First-principles data

Calculations on K2Cu2HfTe4 in C2/m, No. 12 with DFT-r2SCAN yield a volumetric mass density of 5.81 g/cc, a ΔE vs. competing phases of 6 meV atom⁻¹ and an E_coh of 3.61 eV per atom.

With r²SCAN+rVV10, we obtain for Rb4LiSc2CuP4 in P-42m, No. 111 a volume per atom of 25.3 Å³/atom.

With DFT-r2SCAN, we obtain for an interstitial He atom in Sc4N3 in R-3m, No. 166 a He-induced change in net cell magnetic moment (one atom added) of 0.00 Bohr magnetons.

With DFT-r2SCAN, we obtain for Zr36Cd15In3N19 in P-6m2, No. 187 a volume per atom of 17.4 Å³/atom.

Measurements on Ni3Si2 (Cmc21) find a Young's modulus of 166.77 GPa. With DFT-r2SCAN, we obtain for Ni3Si2 in Pnma a modulus of rigidity of 87 GPa and a tensile modulus of 227 GPa.

With DFT-r2SCAN, we obtain for Zn2Ga2O5 in Cmcm, No. 63 a modulus of rigidity of 32 GPa and a tensile modulus of 83 GPa.

Calculations on Ga5B3P8 in P-4, No. 81 with r²SCAN+rVV10 yield a net magnetization of 0.00 μB/atom.

Calculations on TlInBr3 in P2_1/c, No. 14 with r²SCAN+rVV10 yield a volumetric mass density of 5.32 g/cc, a ΔE vs. competing phases of 46 meV atom⁻¹ and an E_coh of 2.80 eV per atom.

With DD-r²SCANH with spin-orbit coupling, we obtain for Al2Mo3O12 in R-3c, No. 167 a calculated Eg of 7.11 eV.

With DFT-r2SCAN, we obtain for TlNb2O5 in Pnma a maximum local magnetic moment of 0.20 Bohr magnetons, a μ0M of 0.00 T and an energy of the lowest non-ferromagnetic order relative to the ferromagnetic state of -16 meV per magnetic atom.

Calculations on Lu4Zr3O10SCl2 in Pm with G0W0 with spin-orbit coupling yield a calculated Eg of 5.18 eV.

With DFT-HSE06, we obtain for PbCu2S3 in Cc, No. 9 a volumetric mass density of 5.63 g/cc and a ΔE vs. competing phases of 86 meV atom⁻¹.

Calculations on the (01-12) surface plane of LuZr2As3 in P-3m1, No. 164 with DFT-r2SCAN yield an energy of hydrogen adsorption with the regularized-restored SCAN (r²SCAN) functional of 0.16 eV.

With r²SCAN+rVV10, we obtain for InHf2GeTe2 in P-4m2, No. 115 a net magnetization of 0.00 μB/atom.

With r²SCAN+rVV10, we obtain for NaLi2As in Fm-3m, No. 225 a volume per atom of 16.2 Å³/atom.

With DFT-r2SCAN, we obtain for HfW2B4 in Immm a net magnetization of 0.00 μB/atom.

Calculations on Pt2CoGa in I4/mmm with DFT-r2SCAN yield an E_f of -0.44 eV per atom.

With DFT-r2SCAN, we obtain for the neutral O vacancy in Ag11V12O36 in C2, No. 5 (at the O-rich extreme) a ΔEf of 0.65 eV.

With DFT-r2SCAN, we obtain for the (131) surface plane of Lu2AcS4 in Cmcm, No. 63 a surface energy γ of 0.77 J/m^2.

Calculations on the (010) surface plane of Ti2SbN in Cmcm, No. 63 with DFT-r2SCAN yield a surface energy γ of 0.09 J/m^2.

Calculations on ordered In0.75Ga0.25N in Pmc2_1, No. 26 with DFT-r2SCAN yield a net magnetization of 0.00 μB/atom.

In the lab, MgTi2O5 (Cmcm) shows a volume of 11.37 Å³/atom (diffraction). With DFT-PBEsol, we obtain for karrooite (MgTi2O5) in Cmcm a volume per atom of 11.3 Å³/atom.

As measured, Ag2O3 (Fdd2) has a density of 7.084 g/cm³. Calculations on Ag2O3 in Fdd2, No. 43 with DFT-r2SCAN yield a volumetric mass density of 7.00 g/cc and an E_coh of 2.90 eV per atom.

With r²SCAN+rVV10, we obtain for CsCuSnS3 in P222_1, No. 17 a volume per atom of 24.9 Å³/atom.

As measured, WSeS (P3m1) has an optical gap of 1.84 eV (film, 1 layer, photoluminescence band centre). With GW (G0W0@r²SCAN), we obtain for 2H-WSeS in P6_3mc, No. 186 (start: r²SCAN) a calculated Eg of 1.66 eV.

Calculations on the (21-30) surface of Ti9GeAs8 in P-6m2 with r²SCAN+rVV10 yield a surface energy γ of 1.73 J/m^2.

Calculations on the (110) surface of Zn4TeO7 in F-43m with DFT-r2SCAN yield a surface energy γ of 0.83 J/m^2.

With r²SCAN+U, we obtain for Sr2FeO3F in P4/nmm, No. 129 a particle elongation (Gibbs–Wulff construction) of 1, a particle flatness (Wulff model) of 1.49, a Wulff-shape surface energy Σγ_hkl A_hkl/ΣA_hkl of 0.75 J/m^2 and an E_f of a 5 nm nanoparticle of -2.821 eV per atom.

Calculations on LiB3N in P-3m1, No. 164 with DFT-HSE06 yield a calculated Eg of 3.07 eV.

Calculations on Ba2CaMoO6 in I4/m, No. 87 with DFT-r2SCAN yield an E_f of -2.96 eV per atom.

Calculations on Pm30MgN30S in R-3, No. 148 with DFT-r2SCAN yield an E_f of -1.66 eV per atom.

Calculations on Ti3Ga2N2 in I4/mmm, No. 139 with DFT-r2SCAN yield a volume per atom of 12.4 Å³/atom.